| crystal | space group | expt. | theory | remark | formation energy [eV/atom] |
|---|---|---|---|---|---|
| ZrHfCN | #156 | - | PET-OMAD-S (machine-learned potential) | - | -1.3 |
| Al3Cu | #12 | - | PET-OMat-S (machine-learned potential) | - | -0.1 |
| PdLi2S2 | #71 | - | PBEsol | - | -0.9 |
| ZrSiO4 | #115 | ZrSiO4 (zircon, I41/amd): formation enthalpy = -2034.2 kJ/mol, or -3.5138 eV/atom (298.15 K) | PBE | - | -2.5 |
| NaCrAs2O7 | P21 | - | PBE+U | - | -2.0 |
| GaScN2 | P-6m2 | - | MACE-MPA-0 (machine-learned potential) | - | -1.0 |
| PtMg | #166 | PtMg (P213): formation enthalpy = -0.816 eV per atom (give or take 0.022, at 298 K, by solution calorimetry) | PBE | - | -0.5 |
| Ti3SiC4 | P-43m | - | LDA | - | 0.0 |
| CsCl-type RuSi | - | RuSi (phase not stated): formation enthalpy = -67 kJ/mol (298 K) | PBE | - | -0.6 |
| Na2S3 | #36 | Na2S3 (phase not stated): formation enthalpy = -103.4 kcal/mol (298 K) | r2SCAN+D3(BJ) | doubtful: it includes the strain energy of another functional's geometry | -0.9 |
| In2Ag | #225 | - | LAK | - | 0.0 |
| CdI2 | #166 | CdI2 (phase not stated): formation enthalpy = -0.694 eV/atom (298 K) | PET-OMat-S+D3(BJ) (machine-learned potential) | - | -0.9 |
| LaCoF6 | P42/mcm | - | PBE+U | - | -3.3 |
| LuGe2TaO6 | #225 | - | PBEsol | - | -2.1 |
| cubic perovskite CaCsF3 | - | - | PBE | - | -3.5 |
| ScGa2AlO6 | R3 | - | LDA | - | -3.0 |